First-principles data

- Nb2 O6 Pb1 [C2/m, no. 12], +3% isotropic strain within the (001) plane: ωB97X calculated smallest direct gap 8.947 eV
- SnSi7 [P3m1]: GFN1-xTB (tight binding) (remark: doubtful: the gap is so narrow that the bands may be crossed or inverted) calculated smallest direct gap 0.392 eV
- Cd1 P4 Si2 Zn1 [I-4, no. 82]: HLE16 calculated smallest direct gap 2.452 eV
- Na2CaSbH [P4/mmm]: HSE06 hybrid DFT calculated smallest direct gap 2.165 eV
- Cl1 F2 Li1 [C2/m, no. 12]: r²SCAN0 calculated smallest direct gap 4.793 eV
- Cd2 Cu1 Ga1 Se4 [I-4, no. 82]: HSE06 hybrid DFT calculated smallest direct gap 1.225 eV
- F6 Rh1 Sb1 [R-3, no. 148]: DFT (PBEsol) calculated smallest direct gap 1.462 eV
- Cd3 Se3 Te1 Zn1 [Pm, no. 6], -2.4% isotropic strain within the (010) plane: DFT (PBEsol) calculated smallest direct gap 0.676 eV
- bct Si [I4/mmm, no. 139]: DFT-LDA (remark: doubtful: the gap is so narrow that the bands may be crossed or inverted) calculated smallest direct gap 0.275 eV [lab value: Si (Fd-3m): smallest direct gap 3.37 eV (0 K, at Gamma point)]
- Ga2 Ge1 K2 O6 [C2/m, no. 12], at p = 9 GPa: optPBE-vdW calculated smallest direct gap 3.795 eV
- Ba2 Lu1 O6 P1 [Fm-3m, no. 225], +1.6% isotropic strain within the (001) plane: r²SCAN+rVV10+SOC calculated smallest direct gap 5.053 eV
- As1 Cd4 P2 Rb1 [P4/mmm, no. 123]: sX-LDA calculated smallest direct gap 0.568 eV, hole mass (harmonic mean over directions) 0.160 m_e
- alpha-quartz SiO2 [P3221], at 1.5 GPa: DFT-LDA calculated smallest direct gap 6.328 eV [lab value: SiO2 (P42/mnm) at ambient pressure: optical gap 8.75 eV (single crystal, 290 K, optical absorption threshold)]
- Se3 Y2 [C2/c, no. 15], in the unit cell of Sc2Se3: HSE06 hybrid DFT calculated smallest direct gap 1.553 eV
- Ag2 Cl1 Cs3 [P4/mmm, no. 123]: SCAN0 calculated smallest direct gap 2.064 eV
- Cu1 K1 Na4 O2 Se1 [P4/mmm, no. 123], +3% axial strain in the [001] direction: HSE06 hybrid DFT calculated smallest direct gap 2.770 eV
- Be2CuScTe4 [I-42m]: SCAN calculated smallest direct gap 1.719 eV
- MgHg4STe4 [Imm2], -1% uniaxial strain along [001]: HISS calculated smallest direct gap 0.656 eV, energy relative to the unstrained cell 0.270 meV/atom, uniaxial stress, positive in tension -0.266 GPa
- O4 Sb1 Sc1 [Cmmm, no. 65], -1% isotropic strain within the (010) plane: HSE06 hybrid DFT calculated smallest direct gap 3.614 eV
- LiAg2La3O6 [C2/m]: DSH calculated smallest direct gap 5.416 eV
- ScPb2TaO6 [Amm2]: DFT (PBEsol) calculated smallest direct gap 2.735 eV
- Al1 Ga1 In2 O6 [P-6m2, no. 187], +0.8% isotropic strain within the (0001) plane: PBE0 calculated smallest direct gap 4.469 eV
- SrGa2B2O7 [R32]: DD-RSH-CAM calculated smallest direct gap 8.514 eV
- Br2 I1 Sc1 [P63/mmc, no. 194], in the unit cell of TlBr2I: HISS (remark: doubtful: the gap is so narrow that the bands may be crossed or inverted) calculated smallest direct gap 0.179 eV